## ZnIrLa (space group P-6m2)
SOGGA results
V/N: 21.0 Å³ per atom

## MgPb2Br5Cl (space group Cm)
PBEsol+D3(BJ) results
remark: doubtful: it includes the strain energy of another functional's geometry
heat of formation: -1.34 eV/atom

## RhAl5 (space group P-62m)
GGA-PBEsol results
remark: doubtful
free-carrier plasma energy in the c direction: 4.887 eV

## TiZrGe2As2 (space group P4mm)
GGA-PBEsol results
V/N: 17.3 Å³ per atom

## InMn4Nb (space group F-43m)
MACE-MPA-0 (machine-learned potential) results
Hill-averaged shear modulus G_H: 64.43 GPa
Young's modulus (Voigt–Reuss–Hill average): 171.4 GPa
elastic stiffness c11: 245.4 GPa
elastic stiffness c12: 129.8 GPa
elastic stiffness c44: 69.27 GPa
ν (Hill average): 0.330

## Mg5S3Se2 (space group Cm)
r²SCAN results
total (electronic + ionic) dielectric constant: 6.5

## AuFrS (space group Cmcm)
r²SCAN+rVV10 results
heat of formation: -0.85 eV/atom

## K2Mg3SiP4 (space group C222)
SCAN results
remark: doubtful: it includes the strain energy of another functional's geometry
heat of formation: -0.68 eV/atom

## diamond (C), [001]–[110] shear strain: +1.12%
GGA-PBEsol results
total (electronic + ionic) dielectric constant: 5.9
lab value: unstrained C (diamond, Fd-3m): static permittivity 5.5

## cubic SrCl2, (001)-plane biaxial strain: -3%
optB88-vdW results
V/N: 27.3 Å³ per atom
lab value: unstrained SrCl2 (Fm-3m): volume 28.30 Å³/atom (diffraction)

## CdMgGe2P4 (space group I-4)
PET-MAD-S 1.6 (machine-learned potential) results
V/N: 22.3 Å³ per atom

## SrCaMgGa (space group F-43m)
OFR2 results
electronic density of states near the Fermi level (within about 0.2 eV): 0.547 states/eV per atom
Fermi-surface average of v_F: 5.613 10⁵ m/s